r²SCAN run on orthorhombic Co6 Pd1 Ru1 [Pmm2] finished: D(E) averaged from about 0.2 eV below to about 0.2 eV above E_F = 0.863 states/eV per atom, spin polarisation near the Fermi level = -52.64 %, maximum local spin moment = 1.965 μB
PBEsol+SOC run on cubic Al1 Fe1 Ni1 Ti1 [F4̄3m] finished: D(E) averaged from about 0.2 eV below to about 0.2 eV above E_F = 0.808 states/eV per atom, magnitude of the largest atomic orbital magnetic moment = 0.004 μB
HSE06 run on tetragonal Au1 H6 Li1 Rb2 [I4/mmm], uniaxially strained by -0.5% along [100] finished: c = 10.04 Å, mass per unit volume = 3.844 g cm⁻³, mean nearest-neighbour (NN) spacing = 1.939 Å, shortest H nearest-neighbour distance = 1.633 Å, longest center-to-vertex distance in the H coordination polyhedron = 1.776 Å
r²SCAN run on tetragonal Cd1 Cu1 Ga1 Hg1 Te4 [I4̄] finished: mass per unit volume = 6.367 g cm⁻³, mean nearest-neighbour (NN) spacing = 2.666 Å, unit cell dimension a = 6.256 Å, c = 12.75 Å, mean Te-site bond distance (CN = 4) = 2.730 Å
SevenNet-l3i5 (machine-learned potential) run on tetragonal Ga1 Ni5 P1 [P4/mmm] finished: lowest optical phonon frequency at Γ (imaginary shown as negative) = 121.8 cm-1
PBEsol run on cubic Cd1 F6 Tl2 Zn1 [Fm3̄m] (remark: without LO-TO splitting) finished: maximum zone-center phonon frequency (no LO-TO splitting) = 492 cm-1
vdW-DF2 run on IrGe [Pnma] finished: bulk modulus B_0 = 113 GPa
PBEsol+DMFT run on cubic Cr1 Ni4 Se8 [F4̄3m] (remark: not the ground state) finished: largest lasting magnetic moment of any d shell in the paramagnetic regime = 2.602 μB, maximum instantaneous local moment of a d shell = 3.146 μB
PBEsol run on β2-Na₂UF₆ finished: formation enthalpy = -3.2 eV/atom
r²SCAN run on orthorhombic Al4 Co5 Ti3 [Pmm2], +1.5% (010) biaxial strain (remark: doubtful) finished: D(E) averaged from about 0.4 eV below to about 0.4 eV above E_F = 0.565 states/eV per atom, spin polarisation near the Fermi level = -2.12 %, maximum local spin moment = 1.131 μB
PBEsol run on Mg2La2Sb2As [I4/mmm] finished: bulk modulus B_0 = 54 GPa
r²SCAN run on triclinic Cd2 Ga2 Sn3 [P1̄], P1̄ atomic arrangement with 50% mixed pairs finished: D(E) averaged from about 0.4 eV below to about 0.4 eV above E_F = 0.408 states/eV per atom
rVV10 run on monoclinic C₁₆H₆S₆ [C2/c], at 1 GPa finished: direction-averaged hole mass m_h (harmonic mean) = 1.119 m₀
mBEEF run on PrMnTiSn2 [I-4m2] (remark: doubtful: it includes the strain energy of another functional's geometry) finished: formation enthalpy = -0.5 eV/atom
MS2 run on rhombohedral Al3 Fe8 [R3̄m], spin-restricted finished: D(E) averaged from about 0.4 eV below to about 0.4 eV above E_F = 1.232 states/eV per atom
r²SCAN run on orthorhombic Co1 Ni3 Pt3 [Imm2], with the lattice vectors of CoAu₃Ni₃ finished: theoretical band gap = 0.0 eV
r²SCAN run on Sc2FeGe4Sn2 [I4/mmm] (remark: without LO-TO splitting) finished: maximum zone-center phonon frequency (no LO-TO splitting) = 253 cm-1
rVV10 run on triclinic C₁₆H₃₀Si₂ [P1̄] finished: lowest optical phonon frequency at Γ (imaginary shown as negative) = 46.14 cm-1
G0W0+BSE run on HfZr2TiO8 [C222], +3% biaxial strain in the (010) plane finished: E_b (lowest direct exciton) = 0.554 eV, 589 nm refractive index with excitonic contributions included = 2.202
r2SCAN+rVV10 run on rhombohedral Ge1 Sb2 Te4 [R3m], applied [11̄00]–[0001] shear of +2.25% finished: energy relative to the unstrained structure = 0.721 meV atom⁻¹, shear component of the stress tensor = 0.348 GPa
PET-MAD-S 1.6 (machine-learned potential) run on RaMgPH [P3m1] (remark: without LO-TO splitting) finished: maximum zone-center phonon frequency (no LO-TO splitting) = 1045 cm-1
r²SCAN run on tetragonal Ag4 Au4 Sn1 [I4/mmm] finished: volume = 18 A^3/atom
PBEsol run on MoPt2 [Immm] finished: volume = 15 A^3/atom [experimental value: volume 14.77 Å³/atom (diffraction)]
r²SCAN run on orthorhombic B4 Fe2 Mo1 [Immm], -1% (001) biaxial strain finished: D(E) averaged from about 0.2 eV below to about 0.2 eV above E_F = 0.433 states/eV per atom, spin polarisation near the Fermi level = -35.05 %, maximum local spin moment = 1.344 μB, energy relative to the unstrained structure = 3.273 meV atom⁻¹, mean biaxial stress (tension positive) = -6.353 GPa
LDA run on monoclinic Ge2 Te5 [C2/m] finished: theoretical direct gap E_g,dir = 0.242 eV
r2SCAN+rVV10 run on triclinic C₆H₁₂O₆Re₂S₂ [P1̄], at 8 GPa (remark: doubtful) finished: direction-averaged hole mass m_h (harmonic mean) = 3.363 m₀
HLE17 run on trigonal B1 In3 N8 Y4 [P3m1], at 10 GPa finished: electron band mass = 0.16 m₀
r²SCAN run on monoclinic In2 O4 Sr1 [C2/m] (remark: doubtful: it includes the strain energy of another functional's geometry) finished: formation enthalpy = -2.1 eV/atom
HISS+SOC run on rhombohedral Bi1 La1 Sb1 Y1 [R3m], uniaxially strained by +1% along [112̄0] finished: theoretical band gap = 0.0 eV
PBEsol run on BaSrCo2Rh4In8 [P2/m] finished: volume = 21 A^3/atom
r²SCAN run on Ge4P5N3 [R3] finished: mass per unit volume = 4.789 g cm⁻³, mean nearest-neighbour (NN) spacing = 1.935 Å, unit cell dimension a = 7.864 Å, c = 9.465 Å, mean Ge-site bond distance (CN = 6) = 2.372 Å
OFR2 run on tetragonal Ag1 Cu2 Ga1 [P4/mmm] finished: formation enthalpy = 0.0 eV/atom